r2SCAN+rVV10 run on MoNi in #129, lattice parameters set to TaNi values finished: theoretical band gap = 0.0 eV
HISS run on TaNb2Si6 in #21 finished: theoretical band gap = 0.0 eV
PBEsol run on RbScO2 in P63/mmc, at 3 GPa finished: theoretical band gap = 3.4 eV
TASK run on HIrS2 in R3m finished: theoretical band gap = 2.0 eV
TPSS run on NbW4Mo in C2/m, +1.5% uniaxial strain along [010] finished: theoretical band gap = 0.0 eV
HSE12s run on YHfAg4 in #65 finished: theoretical band gap = 0.0 eV
GW (G0W0@r2SCAN) run on AlBP2 in #31, +0.8% uniaxial strain parallel to [001] finished: theoretical band gap = 1.5 eV
r2SCAN run on WRuNi2 in P4/mmm finished: theoretical band gap = 0.0 eV
BLYP+D3 run on ordered In0.8Al0.2N in #160 (remark: doubtful: the gap is so narrow that the bands may be crossed or inverted) finished: theoretical band gap = 0.0 eV
LDA run on 2H-SnS2 in P-3m1, +2.25% shear strain between [1-100] and [0001] finished: theoretical band gap = 1.0 eV; vs experiment: unstrained SnS2 (P-3m1): band gap 2.28 eV (single crystal, 300 K, indirect, XPS and IPES)
MN15-L run on ZnAl2Se4 in #111 finished: theoretical band gap = 2.9 eV; vs experiment: ZnAl2Se4 (I-4): band gap 3.52 eV (13 K, optical energy gap)
PBEsol run on Sr2Cu2TiSe5 in #12 finished: theoretical band gap = 0.0 eV